First-principles data

[DFT (r2SCAN)] Al1 B1 N1 P1 (space group Pmc21): unit-cell parameter a = 3.224 angstrom, unit-cell parameter b = 5.713 angstrom, unit-cell edge length c = 5.020 angstrom, ρ = 2.974 g/cm³, mean nearest-neighbour distance = 1.778 angstrom, d_min(P–first shell) = 2.021 angstrom
[DFT (r2SCAN)] V6CN2 (space group P312), on the lattice of Ta6CN2: mean nearest-neighbour distance = 2.126 angstrom, average distance from the V site to its 3 nearest neighbors = 2.147 angstrom
[hybrid DFT (HSE06)] intermetallic LaYRhCu (space group Amm2) (remark: doubtful: it includes the strain energy of another functional's geometry): ΔE_f = -0.58 eV per atom
[DFT (r2SCAN)] rutile-type RuO2, -1.5% biaxial strain in the (110) plane: cell volume per atom = 10.2 Å3/atom [experiment: unstrained RuO2 (P42/mnm): volume 10.45 Å³/atom (diffraction)]
[optPBE-vdW] Ge1 Pd1 Te4 (space group P2/m): lowest zone-center optical phonon frequency (negative if imaginary) = 58.42 1/cm
[DD-RSH-CAM] hafnium thorium chloride HfThCl8 (space group I-4m2), +1% biaxial strain in the (110) plane: computed band-gap energy = 5.83 eV
[DFT (PBEsol)] alpha-Ga4GeO8: ΔE_f = -1.89 eV per atom
[DFT (PBEsol)] lanthanum nickel silicide LaNiSi2 (space group R-3m) (remark: without LO-TO splitting): highest-frequency Γ mode without LO–TO splitting = 328 1/cm
[DFT (PBEsol)] Al7 N3 Sb4 (space group R3): incompressibility = 88 GPa
[AM05] zirconium ruthenium silicide ZrRu2Si (space group Fm-3m): computed band-gap energy = 0.26 eV
[BLYP] intermetallic Ta2CuAl (space group I4/mmm): computed band-gap energy = 0.00 eV
[PET-MAD-S 1.6 (machine-learned potential)] Pt1 Sb1 Se1 (space group Pmn21): ΔE_f = -0.44 eV per atom
[hybrid DFT (HSE06)] beryllium zinc selenide BeZn3Se4 (space group R3m): computed direct gap E_g,dir = 2.757 eV
[BEEF-vdW] cubic VC: cell volume per atom = 9.0 Å3/atom [experiment: volume 9.14 Å³/atom (diffraction)]
[DFT (r2SCAN)] gallium aluminum arsenide GaAl2As3 (space group I-4m2), at 3 GPa: lowest zone-center optical phonon frequency (negative if imaginary) = 85.97 1/cm, lattice thermal conductivity at 300 K, averaged over x, y and z = 49.91 W m-1 K-1, in-plane (⊥ c) lattice thermal conductivity at 300 K = 54.03 W m-1 K-1, average κ_L at 300 K (isotopically pure) = 50.49 W m-1 K-1
[DFT (PBEsol)] Br1 C2 I1 La2 N4 (space group Pm): incompressibility = 76 GPa
[DFT (r2SCAN)] Ag1 La1 S1 Se1 (space group P3m1): lowest zone-center optical phonon frequency (negative if imaginary) = 10.43 1/cm
[hybrid DFT (HSE06)] Li2HgBr4 (space group I-42m), at 0.5 GPa: computed direct gap E_g,dir = 3.578 eV
[hybrid DFT (HSE06)] Ge1 N8 Sn3 Zn4 (space group P1): computed band-gap energy = 1.77 eV
[DFT (PBEsol)] MoAl5 (space group Amm2) (remark: without LO-TO splitting): highest-frequency Γ mode without LO–TO splitting = 347 1/cm
[DFT (PBEsol)] Ag2 B1 Ga1 S4 (space group I-4) (remark: doubtful): c-axis κ_lat at 300 K = 1.061 W m-1 K-1
[DFT (PBEsol)] intermetallic LuCuIn3 (space group I4mm): cell volume per atom = 21.7 Å3/atom
[hybrid DFT (HSE06)] copper oxide Cu3O (space group P6322), on the lattice of Cu3N (remark: without LO-TO splitting): highest-frequency Γ mode without LO–TO splitting = 221 1/cm
[DFT (r2SCAN)] barium chromium nickel arsenide BaCrNiAs2 (space group I-4m2), +3.6% biaxial strain in the (100) plane (remark: doubtful; without LO-TO splitting): highest-frequency Γ mode without LO–TO splitting = 272 1/cm
[DFT (PBEsol)] titanium silicide Ti5Si (space group R32): lowest zone-center optical phonon frequency (negative if imaginary) = 143.3 1/cm
[DFT (r2SCAN)] Be3 Cd1 S3 Se1 (space group Pmm2), -1.5% uniaxial strain along [100]: cell volume per atom = 17.3 Å3/atom
[DFT (PBEsol)] CaZrSiGeO7 (space group P1) (remark: doubtful: the cell and its end members may not have kept one structure): formation energy referenced to the C2 phases of CaZrSi2O7 and CaZrGe2O7 = 1.459 meV atom⁻¹
[DFT (PBEsol)] Pb6S2Se3Te (space group C2/m): ΔE_f = -0.50 eV per atom
[HSE06+D3] 2H-GaS (remark: without LO-TO splitting): highest-frequency Γ mode without LO–TO splitting = 370 1/cm [experiment: highest zone-centre phonon 357.6 cm⁻¹ (β, 298 K, A1g mode, Raman)]
[optB88-vdW] Cs2GeF2Cl4 (space group I4/mmm), at 3 GPa: cell volume per atom = 23.7 Å3/atom
[DFT (PBEsol)] magnesium lanthanum silicide Mg4LaSi3 (space group P4/mmm): intrinsic resistivity at 300 K = 25.0 uOhm cm
[DFT (LDA)] intermetallic BaCuIn (space group P-6m2): elastic Debye temperature θ_D = 161.5 K